Within r2SCAN, TiGeO4 (P2/c) is found to have a mean atomic volume of 9.7 Å3/atom. Fe5CoAl6 (P2/m) was studied in r2SCAN, where its mean atomic volume equals 12.3 Å3/atom. Within r2SCAN, Ti3Nb2C4 (C2/m) is found to have a mean atomic volume of 11.7 Å3/atom. PaCo3 (Pm-3m) was studied in OFR2, where its mean atomic volume equals 13.3 Å3/atom. Within r2SCAN, MnGaAl2 (I4/mmm) is found to have a mean atomic volume of 14.6 Å3/atom. copper sesquioxide (R-3c) was studied in r²SCAN+U, where its mean atomic volume equals 9.4 Å3/atom. TiP2S6 (Fdd2) was studied in r²SCAN+rVV10, where its mean atomic volume equals 24.9 Å3/atom. In experiments on it, the volume is 24.13 Å³/atom (diffraction). Within r²SCAN+U, quadruple perovskite YMn3Al4O12 is found to have a mean atomic volume of 9.2 Å3/atom. Within r²SCAN+rVV10, TmCoCl (P-3m1) is found to have a mean atomic volume of 21.1 Å3/atom. Within r2SCAN, AlSb (F-43m) is found to have a mean atomic volume of 29.5 Å3/atom. Measurements on AlSb (F-43m) find a volume of 28.86 Å³/atom (diffraction). Hf4TaOs5 (P4/mmm) was studied in r2SCAN, where its mean atomic volume equals 16.8 Å3/atom. Within r2SCAN, Al2GeSe (I-42d) is found to have a mean atomic volume of 23.6 Å3/atom.